Crystal, Symmetry, Case, Functional, Remark, Result, expt.
PbTiO2Se, P4mm, -, mBJ, -, theoretical bandgap energy 1.16 eV, -
Sn3SeTe2, P-3m1, -2.25% (0001) biaxial strain, DFT (r2SCAN), -, volume 29.8 Å³/atom, -
MoReTe4, P-6m2, -, PBE+D3(BJ), -, density of electronic states g(E) within roughly 0.2 eV on either side of the Fermi level 0.576 states/eV per atom; spin polarization near the Fermi level 22.10 %; maximum local spin moment 0.456 μB, -
MgTeO4, Cmcm, -, mBJ, doubtful, direction-averaged hole mass mh (harmonic mean) 3.382 m_e, -
SrHfSb2S2, P4mm, -, DFT (r2SCAN), without LO-TO splitting, top zone-centre optical mode 286 cm⁻¹, -
YSc2InN4, Cm, -, PET-OMAD-S (machine-learned potential), -, volume 12.3 Å³/atom, -
ordered MgS0.5Se0.5, P3m1, under uniaxial strain of +1% in the [0001] direction, PBE0@PBE, -, theoretical smallest direct gap 4.460 eV, -
WO3, Pm-3m, -, DFT (PBEsol), doubtful: it includes the strain energy of another functional's geometry, relative energy E_rel (reference: P4/nmm structure) 22.31 meV atom⁻¹, -
cubic vanadium nitride, -, -, DFT-LDA, -, density of electronic states g(E) within roughly 0.2 eV on either side of the Fermi level 0.846 states/eV per atom, -
dichromium phosphide, I4_1/amd, in the Mo2P lattice, revPBE, -, theoretical bandgap energy 0.00 eV, -
Hf3Si3N8, R3, -, PET-MAD-S 1.6+D3(BJ) (machine-learned potential), -, elastic stiffness constant C44 78.72 GPa; isotropic Poisson ratio (VRH) 0.273; longitudinal sound speed in the polycrystalline material 5.996 km s⁻¹; transverse sound velocity vt of the polycrystalline aggregate 3.352 km s⁻¹; elastic-constant Debye temperature TD 493.1 K, -
Mg4TeSe3, R3m, -1% biaxial strain in the (0001) plane, DFT (PBE), -, theoretical smallest direct gap 1.493 eV, -
Ga2PAs, Pmn21, "+2% biaxial strain in the (001) plane, other dimensions held", DFT (PBEsol), -, direction-averaged hole mass mh (harmonic mean) 0.120 m_e; elastic strain energy 8.873 meV atom⁻¹; average in-plane stress (tensile positive) 3.199 GPa, -
Li2CdZnF6, R3, -, DFT (PBEsol), -, εs 8.8, -
PdAuPb4Sb4, C222, in the PdAuSn4Sb4 lattice, DFT (PBE), -, density of electronic states g(E) within roughly 0.2 eV on either side of the Fermi level 0.492 states/eV per atom, -
Al2B4N5P, Cm, +1.6% biaxial strain in the (001) plane, rev-vdW-DF2, -, elastic strain energy 5.336 meV atom⁻¹; average in-plane stress (tensile positive) 4.682 GPa, -
rocksalt scandium nitride, Fm-3m, under uniaxial strain of +2.4% in the [110] direction, DFT (PBEsol), -, density of electronic states g(E) within roughly 0.2 eV on either side of the Fermi level 0.029 states/eV per atom; elastic strain energy 7.422 meV atom⁻¹; uniaxial stress σ (positive in tension) 9.008 GPa, -
zinc-blende CdSe, F-43m, -, TPSS, -, volume 29.8 Å³/atom, CdSe (P63mc): volume 28.05 Å³/atom (diffraction)
calcium iodide, Pnnm, under uniaxial strain of +1.6% in the [010] direction, DFT (r2SCAN), -, theoretical bandgap energy 3.94 eV, unstrained CaI2 (P-3m1): band gap 6.0 eV
Bi2Sb2Se3Te3, C2/m, -, DFT (PBEsol), -, volume 30.2 Å³/atom, -
Ga5AlP6, C222, -, GLLB-SC, -, direction-averaged hole mass mh (harmonic mean) 0.264 m_e, -
TaIr3, Pm-3m, in the FeIr3 lattice, vdW-DF-cx, -, density of electronic states g(E) within roughly 0.2 eV on either side of the Fermi level 0.321 states/eV per atom; avg. Fermi velocity vF 6.850 10⁵ m/s; Hill shear modulus 293.8 GPa; VRH Young's modulus 741.2 GPa; elastic stiffness constant C11 791.3 GPa; elastic stiffness constant C12 381.6 GPa, -
Hg4CBr4, I4/mmm, -, DFT-LDA, doubtful, density of electronic states g(E) within roughly 0.2 eV on either side of the Fermi level 0.207 states/eV per atom, -
MnFe, P-6m2, -, SCAN, -, density of electronic states g(E) within roughly 0.2 eV on either side of the Fermi level 1.067 states/eV per atom; avg. Fermi velocity vF 3.564 10⁵ m/s, -